{"formula": "Mg4SnZnO6", "sg": "P-3m1", "xc": "SevenNet-0+D3(BJ) (machine-learned potential)", "mean atomic volume [Å^3/atom]": 10.4}
{"formula": "Y2CN2O2", "sg": "P63/mmc", "xc": "DFT-r2SCAN", "mean atomic volume [Å^3/atom]": 13.9}
{"formula": "TiTaCu2", "sg": "P-6m2", "xc": "PET-OMAD-S (machine-learned potential)", "mean atomic volume [Å^3/atom]": 14.5}
{"formula": "Mg2RhAl3", "sg": "R-3m", "xc": "DFT-r2SCAN", "mean atomic volume [Å^3/atom]": 16.6}
{"formula": "CdZnSi2Sb4", "sg": "I-4", "xc": "DFT-HSE06", "mean atomic volume [Å^3/atom]": 28.9}
{"formula": "half-Heusler TiPdGe", "case": "+1.5% biaxial strain parallel to (110)", "xc": "DFT-PBEsol", "mean atomic volume [Å^3/atom]": 17.3, "observed": "unstrained TiPdGe (P-62m): volume = 15.52 Å³/atom (293 K, diffraction)"}
{"formula": "ZnZrF6 (zinc hexafluorozirconate)", "sg": "R-3", "case": "uniaxially strained by -0.8% along [0001]", "xc": "DFT-r2SCAN", "mean atomic volume [Å^3/atom]": 16.2}
{"formula": "ZrTiPt2Si2", "sg": "P-4m2", "case": "-4.5% biaxial strain parallel to (001)", "xc": "DFT (LDA)", "mean atomic volume [Å^3/atom]": 16.7}
{"formula": "AlVO4 (aluminum vanadate)", "sg": "C2/m", "xc": "SOGGA11", "mean atomic volume [Å^3/atom]": 11.5}
{"formula": "SrAl2", "sg": "Imma", "xc": "DFT (LDA)", "mean atomic volume [Å^3/atom]": 23.6}
{"formula": "Na3TeF", "sg": "Pm-3m", "case": "-2.4% biaxial strain parallel to (001)", "xc": "MACE-MPA-0 (machine-learned potential)", "mean atomic volume [Å^3/atom]": 20.7}
{"formula": "WSi2C3", "sg": "Imm2", "case": "uniaxially strained by +1.5% along [001]", "xc": "PET-OMat-S (machine-learned potential)", "mean atomic volume [Å^3/atom]": 11.4}
{"formula": "ZrTi3N4O2", "sg": "Cm", "xc": "MACE-MPA-0 (machine-learned potential)", "mean atomic volume [Å^3/atom]": 11.9}
{"formula": "Ti5CrSe6", "sg": "P-31m", "xc": "DFT-r2SCAN", "remark": "doubtful: it relaxed to a cell whose proportions differ from the given one's by over 8%", "mean atomic volume [Å^3/atom]": 18.3}
{"formula": "Pt2ZnB", "sg": "Imma", "xc": "DFT-HSE06", "mean atomic volume [Å^3/atom]": 14.1}
{"formula": "Ag6InSn", "sg": "P-6m2", "xc": "MACE-MPA-0 (machine-learned potential)", "mean atomic volume [Å^3/atom]": 19.3}
{"formula": "1T-hafnium diselenide", "case": "uniaxially strained by -0.8% along [11-20]", "xc": "DFT (LDA)", "mean atomic volume [Å^3/atom]": 23.0}
{"formula": "hexagonal cadmium sulfide", "xc": "WC", "mean atomic volume [Å^3/atom]": 24.9, "observed": "volume = 25.12 Å³/atom (diffraction)"}
{"formula": "TiAgGa", "sg": "Amm2", "xc": "PET-OMat-S (machine-learned potential)", "mean atomic volume [Å^3/atom]": 16.7}
{"formula": "ReInAl2", "sg": "I4/mmm", "xc": "DFT-PBEsol", "mean atomic volume [Å^3/atom]": 16.0}
{"formula": "TiPt3In2", "sg": "P4/mmm", "xc": "DFT-PBEsol", "mean atomic volume [Å^3/atom]": 16.9}
{"formula": "IrAgCu2", "sg": "P2/m", "xc": "DFT-PBEsol", "mean atomic volume [Å^3/atom]": 13.5}
{"formula": "TiRuAl2", "sg": "F-43m", "case": "+1.2% biaxial strain in the (001) plane", "xc": "DFT-r2SCAN", "mean atomic volume [Å^3/atom]": 14.4}
{"formula": "MgRuCoSi", "sg": "F-43m", "xc": "DFT-r2SCAN", "mean atomic volume [Å^3/atom]": 12.2}
{"formula": "HfZrIn", "sg": "P63/mmc", "xc": "PET-OMAD-S (machine-learned potential)", "mean atomic volume [Å^3/atom]": 21.3}
{"formula": "rutile MoO2", "sg": "P42/mnm", "xc": "LDA+U", "mean atomic volume [Å^3/atom]": 11.4, "observed": "volume = 11.02 Å³/atom (diffraction)"}
{"formula": "Pb2SeTe", "sg": "Pmmn", "xc": "DFT-HSE06", "mean atomic volume [Å^3/atom]": 32.4}
{"formula": "MgCd3SeTe3", "sg": "Pmm2", "xc": "PET-MAD-S 1.6 (machine-learned potential)", "mean atomic volume [Å^3/atom]": 33.0}
{"formula": "NaCu2PSe2S2", "sg": "Fmm2", "xc": "DFT (LDA)", "mean atomic volume [Å^3/atom]": 19.6}
{"formula": "RaS2", "sg": "C2/c", "xc": "DFT-PBEsol", "mean atomic volume [Å^3/atom]": 30.5}
{"formula": "PrOF", "sg": "P4/nmm", "xc": "DFT-HSE06", "mean atomic volume [Å^3/atom]": 13.3}
{"formula": "ZnAg2TiS4", "sg": "I-4", "xc": "DFT-r2SCAN", "mean atomic volume [Å^3/atom]": 21.8}